At the r²SCAN+rVV10 level, B2 Ra1 S4 (I4) shows a volume of 21.3 Å³/atom.
At the r²SCAN+U level, CuCoO2 (C2/m) shows a density of 6.47 g/cm³.
According to r²SCAN+rVV10, Ca5MgP4 (Pm) has a lowest optical vibration at Γ of 59 cm⁻¹ and a highest vibration at Γ, with the longitudinal shift of 380 cm⁻¹.
According to PBEsol, Al2 Pd1 (Fm-3m) has a coherence length without defects of 4745 nm, a product of λ and the phonons' mean square energy of 223 meV², a London penetration depth without defects of 28 nm and a logarithmic mean energy of the phonons that couple of 17.7 meV.
At the r²SCAN+rVV10 level, La2PI2 (P-3m1) shows a density of 5.29 g/cm³, an energy above competing phases of -53 meV/atom, a cohesive energy of 4.81 eV/atom and a states at Fermi level of 0.35 per eV per atom.
At the r²SCAN with independent particles and HSE06's gap, at long wavelengths level, Cs2 Ga1 Na1 P2 (Ibam) (gap: HSE06, wavelength: 589, thickness: 500) shows a long-wave refractive index by independent particles of 2.54 and a long-wave birefringence by independent particles of 0.163.
At the r²SCAN+D4 level, I1 Nb1 Te4 (P-1) shows a holes' least distance to the next band, among the states near their edge of 0.22 eV, a hole mass in the lightest direction of 0.40 mₑ, a hole mass in the heaviest direction of 1.94 mₑ, a holes' distance to the next band at their edge of 0.31 eV and a mean electron mass within the layers of 0.62 mₑ.
At the r²SCAN+rVV10 level, ZrCl4 (C2/m) shows a volume of 26.9 Å³/atom. In the lab, ZrCl4 (P2/c) shows a volume of 27.82 Å³/atom (diffraction).
According to DD-RSH-CAM with spin-orbit coupling, chalcopyrite silver aluminum telluride has a calculated band gap of 2.29 eV. As measured, it has a band gap of 2.3 eV.
According to r²SCAN+D4, Li3 Rh1 (P6/mmm) has a calculated band gap of 0.00 eV.
According to an optimally tuned hybrid (PBE-based, with a spin-orbit correction), Br3 Ca1 In1 (Cmcm) has a calculated excess of the least direct gap over the band gap, by the optimally tuned hybrid of 0.28 eV.
At the r²SCAN+rVV10 level, Mg1 N2 Zr1 (I4<sub>1</sub>/amd) shows an energy of formation of -1.67 eV/atom.
According to PET-OMat, anharmonic (SCPH), static frequency at 300 K, on a structure that the potential relaxed and DFT didn't, La3Si3F2 (Cmcm) (temperature: 300) has a static frequency of the lowest optical mode at Γ at 300 K by SCPH in a learned potential of 41 cm⁻¹.
According to r²SCAN, K1 Sc1 Te4 Zn2 (P-3m1) has a static permittivity of 12.4.
According to HSE06, KSrP (Pnma) has a calculated band gap of 2.20 eV.
At the r²SCAN+rVV10 level, Cs1 Cu2 P1 (P4/nmm) shows a net moment of 0.00 μB/atom.